formula, space group, system, functional, V/N [Å^3/atom], expt.
YNi, Pm-3m, -, DFT (PBE), 19, YNi (Pnma): volume 20.34 Å³/atom (diffraction)
Lu4ScGaAl2O12, R3, "ε_[1-100] = -1.2%, uniaxial", SevenNet-0 (machine-learned potential), 12, -
YSc4In3N8, Pm, +2% equibiaxial strain in (001), MACE-MPA-0 (machine-learned potential), 13, -
YErV2O8, I-4, +1.5% equibiaxial strain in (001), MACE-MPA-0+D3(BJ) (machine-learned potential), 12, -
BaZrNi10, P6/mmm, -2% equibiaxial strain in (0001), DFT (PBE), 14, -
wurtzite InP, P63mc, -, LAK, 27, InP (F-43m): volume 25.27 Å³/atom (diffraction)
ZrTiO4, P2/c, +2% biaxial strain in the (010) plane, DFT (PBEsol), 13, -
NiZnN2Cl2, Amm2, -, rev-vdW-DF2, 15, -
In2SeS, P-6m2, P-6m2 order with 0% unlike pairs, MACE-MPA-0+D3(BJ) (machine-learned potential), 29, -
wurtzite SiGe, P63mc, +1.5% biaxial strain in the (0001) plane, r2SCAN meta-GGA, 22, -
T′-praseodymium cuprate, -, +1.6% equibiaxial strain in (001), DFT (PBE), 14, unstrained Pr2CuO4 (I4/mmm): volume 13.69 Å³/atom (diffraction)
EuRh4B4, P4_2/nmc, -, PBE+U, 12, -